{"formula": "ZnRu2W", "sg": "Fm-3m, No. 225", "case": "at 10 GPa", "xc": "WC", "calculated band gap [eV]": 0.00}
{"formula": "Cu3SbS4", "sg": "P-43m, No. 215", "case": "-1.2% uniaxial strain along [111]", "xc": "DFT (PBEsol)", "average volume per atom [Å3/atom]": 18.9, "observed": "unstrained Cu3SbS4 (I-42m): volume = 19.55 Å³/atom (diffraction)"}
{"formula": "Zn3HgMgS5", "sg": "R3m, No. 160", "xc": "PET-OMat-S+D3(BJ) (machine-learned potential)", "average volume per atom [Å3/atom]": 21.2}
{"formula": "AlHf2Zr3C2", "sg": "P3m1, No. 156", "xc": "DFT (LDA)", "electronic DOS in a window of about ±0.2 eV centered on the Fermi energy [states/eV per atom]": 0.435}
{"formula": "NiPd3Si2", "sg": "P-4m2, No. 115", "xc": "DFT (LDA)", "average volume per atom [Å3/atom]": 14.0}
{"formula": "lithium zirconium chloride", "sg": "R-3, No. 148", "xc": "SG4", "remark": "doubtful", "conduction-band effective mass [m₀]": 3.06}
{"formula": "In5Pd2Sr", "sg": "Immm, No. 71", "xc": "DFT (PBEsol)", "formation enthalpy [eV per atom]": -0.49}
{"formula": "Li6Ag2B", "sg": "Fm-3m", "xc": "optB86b-vdW", "average volume per atom [Å3/atom]": 15.5}
{"formula": "TaNS", "sg": "C2/m, No. 12", "xc": "DFT (PBEsol)", "remark": "doubtful: it relaxed to a cell whose proportions differ from the given one's by over 8%", "static relative permittivity": 16.0}
{"formula": "LuRb3Br5Cl", "sg": "P1, No. 1", "xc": "DFT (r2SCAN)", "average volume per atom [Å3/atom]": 38.8}
{"formula": "Al4CdAs4S", "sg": "R3m, No. 160", "xc": "DFT (r2SCAN)", "frequency of the lowest Γ-point optical mode (negative values denote imaginary frequencies) [cm⁻¹]": 41.70, "average electronic part of the relative permittivity": 7.671, "n_∞ (orientational average)": 2.770}
{"formula": "Ag2PtPdSr2Ge4", "sg": "C222, No. 21", "xc": "MACE-MPA-0 (machine-learned potential)", "formation enthalpy [eV per atom]": -0.52}
{"formula": "Mg2SeBr2", "sg": "P-3m1, No. 164", "xc": "RS-DDH", "calculated band gap [eV]": 4.58}
{"formula": "RuNbSi2", "sg": "P4/nmm, No. 129", "xc": "PET-OMat-S (machine-learned potential)", "average volume per atom [Å3/atom]": 15.2}
{"formula": "Ga2InBP4", "sg": "R3m, No. 160", "xc": "DFT (r2SCAN)", "average volume per atom [Å3/atom]": 19.4}
{"formula": "CuCdCa4O6", "sg": "C2/m, No. 12", "xc": "WC", "remark": "doubtful: the run may have ended in a false, metastable or unconverged electronic or spin state", "formation enthalpy [eV per atom]": -2.37}